Calculated properties

When Ga2Al3P2Sb3 [R3m] (at 3 GPa) is calculated with HSE06 hybrid DFT, the computed minimum vertical band gap is 1.111 eV.
When orthorhombic CaGeO3 perovskite (ε_biax = -1.5% in the (100) plane) is calculated with evGW0@PBEsol, the computed minimum vertical band gap is 4.788 eV.
When SrCdSbH [P3m1] is calculated with HSE06 hybrid DFT, the computed minimum vertical band gap is 1.918 eV and the directionally averaged hole effective mass (harmonic mean) is 0.246 mₑ.
We ran DFT-LDA on ordered Rb0.25K0.5Na0.25Br [#10] ((001) plane strained biaxially by +3%, remaining dimensions unchanged) and found that its computed minimum vertical band gap is 3.615 eV.
When ordered AlP0.25As0.75 [#160] (at p = 4 GPa) is calculated with GW (G0W0 from r2SCAN), the computed minimum vertical band gap is 3.001 eV.
We ran mBEEF on CdZnSnSe4 [#82] (ε_biax = +2% in the (001) plane) and found that its computed minimum vertical band gap is 1.406 eV.
We ran r2SCAN+D3(BJ) on RbNaMgO2 [#15] and found that its computed minimum vertical band gap is 3.554 eV.
When W3Te5Se [Cm] is calculated with rVV10, the computed minimum vertical band gap is 0.944 eV.
When ZnO [#156] is calculated with HSE06 hybrid DFT, the computed minimum vertical band gap is 2.421 eV. Experimentally, ZnO (P63mc) has a band gap of 3.4 eV.
We ran evGW@r2SCAN on InGa5Sb6 [#146] and found that its computed minimum vertical band gap is 0.630 eV.
We ran CAM-B3LYP on AlGa3P2Sb2 [C2] (-1% biaxial strain in the (100) plane) and found that its computed minimum vertical band gap is 4.303 eV.
We ran r2SCAN meta-GGA on TlNa2CuO2 [#107] and found that its computed minimum vertical band gap is 0.373 eV.
When HSF [#19] is calculated with r2SCAN+D3(BJ) (remark: doubtful: it relaxed to a cell whose proportions differ from the given one's by over 8%), the computed minimum vertical band gap is 2.638 eV.
When Al2SnSe [#122] (ε_biax = +2% in the (110) plane) is calculated with vdW-DF2, the computed minimum vertical band gap is 0.169 eV.
We ran DFT (PBEsol) on PbMg2ZnSe4 [#6] (at the lattice parameters of PbCd2ZnSe4) and found that its computed minimum vertical band gap is 1.521 eV.
We ran SCAN+rVV10 on SiSSe [#46] (ε_biax = -1% in the (010) plane) (remark: doubtful: it relaxed to a cell whose proportions differ from the given one's by over 8%) and found that its computed minimum vertical band gap is 2.815 eV.
We ran r2SCAN meta-GGA on InGa5As6 [#157] and found that its computed minimum vertical band gap is 0.686 eV.
When ordered ZnS0.25Se0.5Te0.25 [#121] ([001] axis strained uniaxially by -3%) is calculated with r2SCAN meta-GGA, the computed minimum vertical band gap is 1.829 eV.
We ran HSE06+D3 on cyclohexasulfur (S) and found that its computed minimum vertical band gap is 3.514 eV.
We ran B1WC on CaAl2O4 [#11] ([100] axis strained uniaxially by -1.2%) and found that its computed minimum vertical band gap is 6.652 eV.
When tetragonal PtS (+1.5% [001]/[100] shear strain) is calculated with HSE06 hybrid DFT, the computed minimum vertical band gap is 1.765 eV. In experiments on unstrained PtS (P42/mmc), the optical gap is 0.8 eV (298 K).
We ran DSH on RbBH4 [#216] (at the lattice parameters of CsBH4) and found that its computed minimum vertical band gap is 9.688 eV.
We ran LDA+U on TiO2 [#33] ([010] axis strained uniaxially by +1%) and found that its computed minimum vertical band gap is 3.660 eV. When unstrained TiO2 (anatase, I41/amd) is measured, the smallest direct gap is 3.5 eV.
When Ag2CdGeTe2Se2 [#5] is calculated with PBE0, the computed minimum vertical band gap is 1.351 eV.
When Ga2AlP3 [P3m1] (+2% biaxial strain in the (0001) plane) is calculated with r2SCAN0, the computed minimum vertical band gap is 3.255 eV.
When Zr2TiSSe5 [#8] (at p = 0.5 GPa) is calculated with BEEF-vdW (remark: doubtful: the gap is so narrow that the bands may be crossed or inverted), the computed minimum vertical band gap is 0.270 eV.
We ran HISS+SOC on CsRbLiInH6 [#156] (ε_biax = -0.8% in the (0001) plane) and found that its computed minimum vertical band gap is 3.128 eV.
We ran r2SCAN meta-GGA on 8H-ZnS (ε_biax = +0.8% in the (11-20) plane) and found that its computed minimum vertical band gap is 2.625 eV. Measurements on unstrained ZnS (8H, P63mc) find a band gap of 3.83 eV.
When GaNbO4 [#18] (at the lattice parameters of AlNbO4) is calculated with GW (G0W0 from r2SCAN), the computed minimum vertical band gap is 3.800 eV.
When Mg2LaNbO6 [#146] is calculated with HSE06 hybrid DFT, the computed minimum vertical band gap is 5.274 eV.
When ZnSiSe3 [#148] is calculated with r2SCAN+D3(BJ)-ATM, the computed minimum vertical band gap is 1.407 eV.
We ran DD-PBE0 on ordered MgS0.5Se0.5 [#115] ([001] axis strained uniaxially by +1.2%) and found that its computed minimum vertical band gap is 4.330 eV.